{"formula": "orthorhombic Ga4P3As", "sg": "Amm2", "case": "+2.25% axial strain in the [100] direction", "xc": "HSE06@PBE", "calculated band gap [eV]": 1.90, "observed": "GaP0.75As0.25 (alloy, F-43m): band gap = 2.12 eV (300 K, indirect, single-crystal epitaxial film, optical measurement)"}
{"formula": "trigonal GaAlAs2 (gallium aluminum arsenide)", "sg": "P3m1", "xc": "HSE06@PBE", "calculated band gap [eV]": 1.63}
{"formula": "tetragonal InY2AlN4 (indium yttrium aluminum nitride)", "sg": "P-4m2", "case": "-1% axial strain in the [100] direction", "xc": "HSE06@PBE", "calculated band gap [eV]": 1.21}
{"formula": "monoclinic HfZrTi2S8 (hafnium zirconium titanium sulfide)", "sg": "Pm", "case": "biaxial ε∥ = -2.4%, (001) plane", "xc": "GFN1-xTB (tight binding)", "remark": "doubtful: it relaxed to a cell whose proportions differ from the given one's by over 8%", "calculated band gap [eV]": 0.28}
{"formula": "γ-GaSe", "sg": "R3m", "case": "-1.6% biaxial strain in the (0001) plane", "xc": "PBEsol+D3(BJ)", "calculated band gap [eV]": 1.04, "observed": "unstrained GaSe (R3m): band gap = 2.0 eV"}
{"formula": "orthorhombic CoPd3B2 (cobalt palladium boride)", "sg": "Fmm2", "xc": "optB86b-vdW", "calculated band gap [eV]": 0.00}
{"formula": "orthorhombic KCu2NbSe4 (potassium copper niobium selenide)", "sg": "Ama2", "case": "biaxial ε∥ = -0.8%, (001) plane", "xc": "DFT-r2SCAN", "calculated band gap [eV]": 1.64}
{"formula": "CO2", "sg": "R32", "xc": "DFT-HSE06", "calculated band gap [eV]": 8.04}